Computed values

Crystal & Space group & Case & Theory & Remark & Result & experiment \\
\hline
Pt3Ni2Au & P4/mmm & - & EAM (force field) & - & bulk modulus B 203 GPa & - \\
zinc-blende ZnSe & F-43m & +4.5% uniaxial strain along [110], other dimensions held & HSE06 & - & calculated lowest direct band-gap energy E_dir 2.124 eV & unstrained ZnSe (F-43m): band gap 2.82 eV \\
aluminum niobate & P2/c & - & r2SCAN & - & conduction-band effective mass 1.45 m_e & - \\
Sn3SeTe2 & Immm & - & r2SCAN & - & D_calc 6.250 g/cm3; average nearest-neighbor distance 3.083 Å; unit-cell edge length a 4.419 Å; unit-cell parameter b 6.267 Å; length of lattice vector c 13.24 Å; average distance from the Sn site to its 6 nearest neighbors 3.128 Å & - \\
high-pressure orthorhombic iron tetraphosphide & - & - & HSE06 & - & calculated bandgap 1.87 eV & FeP4 (monoclinic, P21/c): band gap 0.32 eV (300 K, thermal gap, twice the resistivity activation energy, resistivity vs temperature) \\
Sc2CSb & P63/mmc & on the lattice of Ti2CSb & r2SCAN & without LO-TO splitting & highest phonon wavenumber at q = 0 (without LO–TO splitting) 639 cm⁻¹ & - \\
LiO8 & Cm & at 6 GPa & LDA & - & atomic volume 8.5 Å³/atom & - \\
RhLaF6 & R-3 & - & PBEsol & - & elastic stiffness coefficient c33 31.58 GPa; elastic stiffness coefficient c44 20.30 GPa; Poisson's ratio ν_H in the Hill approximation -0.210; longitudinal sound speed in the polycrystalline material 2.144 km s⁻¹; shear sound speed (polycrystalline) 1.642 km s⁻¹; Debye temperature (elastic) 201.7 K & - \\
MgBa2B2O6 & R-3m & - & PBEsol & - & bulk modulus B 100 GPa & - \\
TlPt2Ti2Sb & I-42d & - & PET-OMat-S (machine-learned potential) & - & bulk modulus B 135 GPa & - \\
ZrGeO4 & Cmmm & -3% biaxial strain in the (001) plane & r2SCAN & - & strain-induced change in total energy 25.99 meV/atom; mean in-plane stress (negative in compression) -12.89 GPa & - \\
Be2SrPAs & I4mm & - & HSE06 & - & calculated lowest direct band-gap energy E_dir 1.395 eV; directional harmonic mean hole mass ⟨1/m_h*⟩⁻¹ 0.239 m_e & - \\
Ag2SrTe2 & P-3m1 & - & r2SCAN & without LO-TO splitting & highest phonon wavenumber at q = 0 (without LO–TO splitting) 128 cm⁻¹ & - \\
Al2InN3 & Imm2 & +1% biaxial strain in the (010) plane, other dimensions held & vdW-DF-cx & - & strain-induced change in total energy 2.933 meV/atom; mean in-plane stress (negative in compression) 4.022 GPa & - \\
Al5Rh4Nb & P4/mmm & on the lattice of NbNi4Al5 & PBEsol & - & electronic DOS in a window of about ±0.2 eV centered on the Fermi energy 0.279 states/eV per atom & - \\
AlFe4VSi2 & R-3m & - & HSE06 & - & lowest zone-center optical phonon frequency (negative if imaginary) 227.7 cm⁻¹ & - \\
ordered GaSb0.75P0.25 & P-43m & -1.5% uniaxial strain along [111] & HSE06 & - & calculated lowest direct band-gap energy E_dir 0.791 eV & - \\
Na2RuCl6 & R-3 & - & r2SCAN+rVV10 & without LO-TO splitting & highest phonon wavenumber at q = 0 (without LO–TO splitting) 330 cm⁻¹ & - \\
ordered Cd0.5Hg0.5S & P3m1 & 4 + 4 superlattice & r2SCANh & - & calculated bandgap 0.90 eV & - \\
SnZn2Ti & P4/mmm & - & PET-OMAD-S (machine-learned potential) & - & elastic stiffness coefficient c44 65.44 GPa; Poisson's ratio ν_H in the Hill approximation 0.253; longitudinal sound speed in the polycrystalline material 4.889 km s⁻¹; shear sound speed (polycrystalline) 2.811 km s⁻¹; Debye temperature (elastic) 367.0 K & - \\
Pb5S4Te & R-3m & -1% biaxial strain in the (11-20) plane & PBE0 & - & atomic volume 27.7 Å³/atom & - \\
SnSi2 & Imma & -1.5% biaxial strain in the (001) plane & GFN1-xTB (tight binding) & - & atomic volume 24.4 Å³/atom & - \\
ordered Ta0.5Nb1.5Se & P4mm & -1.5% biaxial strain in the (001) plane & rVV10 & - & atomic volume 19.5 Å³/atom & - \\
B3N2P & I-4m2 & -1.5% biaxial strain in the (110) plane & LDA (VWN) & - & calculated lowest direct band-gap energy E_dir 1.475 eV & - \\